DFT results

| formula | symmetry | system | theory | remark | result | lab value |
|---|---|---|---|---|---|---|
| cubic osmium oxide OsO₃ | Pm3̄m | - | LAK | - | near-Fermi-level density of states (DOS, window half-width ≈ 0.2 eV) 0.400 states/eV per atom; mean Fermi velocity ⟨vF⟩ 6.774 10⁵ m/s | - |
| trigonal cesium palladium carbide Cs₂PdC₂ | P3̄m1 | - | PBE | - | shear modulus (VRH average) 11.52 GPa; VRH Young's modulus 30.40 GPa; single-crystal elastic constant C11 29.16 GPa; single-crystal elastic constant C12 15.14 GPa; single-crystal elastic constant C13 8.64 GPa | - |
| inverse perovskite Ti₃AlN | - | uniaxial strain ε = +3% along [110] | PBEsol | doubtful | elastic strain energy 3.866 meV per atom | - |
| GeBiSbSe4 | I-4m2 | at 2 GPa | PBEsol | - | volumetric strain -3.237 % | - |
| BiSbSTe₂ | - | 2D slab | PBEsol | - | calculated energy band gap 0.8 eV | - |
| monoclinic Mo₄S₅SeTe₂ | Cm | -1.5% biaxial strain parallel to (100) | SCAN | - | calculated lowest direct bandgap 0.919 eV | - |
| monoclinic lanthanum yttrium lutetium oxide LaYLu₂O₆ | Pm | uniaxial strain ε = +2% along [100] | PBE | - | volume per atom 14 Å³ per atom | - |
| rhombohedral cadmium tin sulfide CdSnS₂ | R3m | uniaxial strain ε = -0.75% along [11̄00] | PBE+D3(BJ) | without LO-TO splitting | ω_max(Γ) 299 cm^-1 | - |
| rhombohedral indium iron oxide InFe₃O₆ | R3 | +2% biaxial strain parallel to (0001) | PBEsol+U | - | highest spin moment of any atom 4.225 Bohr magnetons | - |
| Ga₃TeSeS | - | 2D slab, biaxial strain ε∥ = +1.5% | PBEsol | - | IP 5.6 eV | - |
| niobium tungsten sulfide NbW₂S₆ | - | 2D slab, εxx = +2.4%, other strain components zero, x ∥ shortest lattice vector | PBE | - | near-Fermi-level density of states (DOS, window half-width ≈ 0.2 eV) 0.302 states/eV per atom; elastic strain energy 6.873 meV per atom; uniaxial membrane stress (negative in compression) 2.961 N/m | - |
| trigonal MoSSe | P3̄m1 | -4.5% biaxial strain parallel to (0001) | GFN1-xTB (tight binding) | doubtful: it relaxed to a cell whose proportions differ from the given one's by over 8% | volume per atom 18 Å³ per atom | - |
| BaSrTi2O6 | Amm2 | on the lattice of BaCaTi2O6 | PBE | - | mean NN distance 2.061 Å; mean Sr-site bond distance (CN = 5) 2.690 Å | - |
| tetragonal ScSbGe₂Te₂ | P4mm | +0.5% biaxial strain parallel to (001) | PBEsol | doubtful | near-Fermi-level density of states (DOS, window half-width ≈ 0.2 eV) 0.493 states/eV per atom | - |
| rhombohedral scandium gallium nitride Sc₃GaN₄ | R3̄m | - | PBEsol | - | hole effective mass (harmonic mean over directions) 0.655 m0 | - |
| monoclinic manganese iron cobalt boride MnFe₂CoB₂ | Cm | - | PET-OMat-S (machine-learned potential) | - | B0 181 GPa | - |
| orthorhombic strontium manganese gallium oxide Sr₂MnGa₂O₆ | Cmce | - | PBE+U | - | magnetic moment per atom 0.5 μB per atom | - |
| monoclinic SnGe₃S₂Se₂ | Pm | uniaxial strain ε = -1.2% along [010] | rev-vdW-DF2 | - | calculated lowest direct bandgap 1.081 eV | - |
| rhombohedral C | R3̄ | - | CHGNet 0.3.0 (machine-learned potential) | - | volume per atom 6 Å³ per atom | C (Fd-3m): volume 5.67 Å³/atom (313 K, diffraction) |
| rhombohedral Ge₅SiN₈ | R3̄m | +3% biaxial strain parallel to (0001) | PBE | - | hole effective mass (harmonic mean over directions) 0.784 m0; average in-plane stress (tensile positive) 14.81 GPa | - |
| tetragonal NaSbO₃ | P4/mbm | - | vdW-DF2 | - | me* 0.36 m0 | - |
| rhombohedral intermetallic LaNi₃ | R3̄m | uniaxial strain ε = -1% along [11̄00] | PBEsol | - | mean transverse strain ε_trans 0.369 % | - |
| rhombohedral CaCdC₂O₆ | R3̄ | - | PBEsol | - | E_f -1.9 eV per atom | - |
| SrCaTi2O6 | Cmmm | - | HSE06 | - | calculated lowest direct bandgap 3.674 eV | - |